Calculated properties

formula & symmetry & case & method & remark & result & lab value \\
\hline
Sn$_2$SSe$_3$ & P$\bar{3}$m1 & lattice parameters set to Pt$_2$SSe$_3$ values & DFT (LDA) & doubtful: it relaxed to a cell whose proportions differ from the given one's by over 8% & N(E) within ~0.4 eV of E$_F$ 0.257 states/eV per atom & - \\
Cu2InAuSn2 & P-4m2 & - & DFT-HSE06 & - & N(E) within ~0.4 eV of E$_F$ 0.276 states/eV per atom; highest Γ-point phonon frequency of the simulation cell 185.2 cm-1; mixing energy relative to CuInSn and CuAuSn in the P42/mmc structure -9.067 meV/atom & - \\
CsCoS$_2$ & Immm & - & DFT-PBEsol & - & N(E) within ~0.4 eV of E$_F$ 0.777 states/eV per atom; degree of spin polarisation around E$_F$ -11.49 %; largest on-site spin moment 0.455 μ_B & - \\
Mg$_3$InGe$_8$ & R$\bar{3}$m & - & DFT-r2SCAN & - & N(E) within ~0.4 eV of E$_F$ 0.225 states/eV per atom & - \\
MoIr$_3$Al$_2$ & P4/mmm & - & DFT-r2SCAN & - & N(E) within ~0.4 eV of E$_F$ 0.290 states/eV per atom & - \\
Ca2Pt5AuAl4 & Cmmm & -0.75% uniaxial strain along [001] & DFT-r2SCAN & doubtful & N(E) within ~0.4 eV of E$_F$ 0.273 states/eV per atom & - \\
Al$_5$InAs$_6$ & P$\bar{3}$1m & uniaxially strained by -2% along [1$\bar{1}$00] & DFT-PBEsol & - & N(E) within ~0.4 eV of E$_F$ 0.305 states/eV per atom; ΔE vs. the undeformed cell 1.482 meV/atom; uniaxial stress σ (positive in tension) -1.382 GPa & - \\
Zr$_2$FeRh & Cmmm & - & vdW-DF-cx & - & N(E) within ~0.4 eV of E$_F$ 0.752 states/eV per atom; degree of spin polarisation around E$_F$ 25.09 %; largest on-site spin moment 1.075 μ_B & - \\
HfMnFe$_6$Al$_4$ & C2/m & - & DFT-r2SCAN & doubtful: it relaxed to a cell whose proportions differ from the given one's by over 8% & N(E) within ~0.4 eV of E$_F$ 0.674 states/eV per atom; degree of spin polarisation around E$_F$ -47.15 %; G$_{Hill}$ 62.80 GPa; polycrystalline Young's modulus (Hill) 159.3 GPa; highest Γ-point phonon frequency of the simulation cell 372.9 cm-1; largest on-site spin moment 3.413 μ_B & - \\
PtAu$_4$ & I4/m & - & vdW-DF & doubtful & N(E) within ~0.4 eV of E$_F$ 0.385 states/eV per atom & - \\
Ca$_3$NbSn$_2$O$_9$ & P$\bar{3}$m1 & - & vdW-DF-cx & - & N(E) within ~0.4 eV of E$_F$ 0.381 states/eV per atom & - \\
V$_4$Rh$_4$ZnIn$_3$ & I4mm & - & optPBE-vdW & doubtful & N(E) within ~0.4 eV of E$_F$ 0.818 states/eV per atom & - \\
Sn$_7$Si$_5$C$_2$ & R3m & - & optPBE-vdW & - & N(E) within ~0.4 eV of E$_F$ 0.319 states/eV per atom & - \\
ZrCuGa & P$\bar{6}$m2 & - & SCAN & - & N(E) within ~0.4 eV of E$_F$ 0.387 states/eV per atom & - \\
ZnTa2Se6 & P42/mnm & - & WC & - & N(E) within ~0.4 eV of E$_F$ 0.349 states/eV per atom & - \\
NiAuSn4 & P4/mmm & - & OFR2 & - & N(E) within ~0.4 eV of E$_F$ 0.457 states/eV per atom & - \\
La$_2$CuPtAu$_2$Ge$_4$ & C222 & - & optB88-vdW & - & N(E) within ~0.4 eV of E$_F$ 0.358 states/eV per atom & - \\
Ti$_6$Zn$_4$AlCd & C2/m & - & DFT-PBEsol & - & N(E) within ~0.4 eV of E$_F$ 0.999 states/eV per atom; degree of spin polarisation around E$_F$ -3.61 %; G$_{Hill}$ 44.59 GPa; polycrystalline Young's modulus (Hill) 118.8 GPa; highest Γ-point phonon frequency of the simulation cell 335.6 cm-1; largest on-site spin moment 0.186 μ_B & - \\
Pt4AgTi3Cu2 & Pmmm & - & BLYP & - & N(E) within ~0.4 eV of E$_F$ 0.689 states/eV per atom & - \\
TiW$_2$MoSi$_8$ & Pmmm & - & DFT-r2SCAN & - & N(E) within ~0.4 eV of E$_F$ 0.232 states/eV per atom & - \\
manganese diantimonide & I4/mcm & - & DFT-HSE06 & - & N(E) within ~0.4 eV of E$_F$ 0.384 states/eV per atom; degree of spin polarisation around E$_F$ 2.27 %; highest Γ-point phonon frequency of the simulation cell 191.9 cm-1; largest on-site spin moment 4.334 μ_B & MnSb2 (Pnnm): ordered moment 2.7 μB (for Mn, 4 K, powder neutron diffraction) \\
Nb2VMn3 & P4/mmm & - & DFT-PBEsol & - & N(E) within ~0.4 eV of E$_F$ 0.552 states/eV per atom & - \\
Sc$_3$SiC & Pm$\bar{3}$m & - & r²SCAN+rVV10 & - & N(E) within ~0.4 eV of E$_F$ 0.420 states/eV per atom & - \\
ScFePt$_2$ & C2/m & - & r²SCAN+rVV10 & - & N(E) within ~0.4 eV of E$_F$ 0.520 states/eV per atom; degree of spin polarisation around E$_F$ -72.82 %; largest on-site spin moment 3.002 μ_B & - \\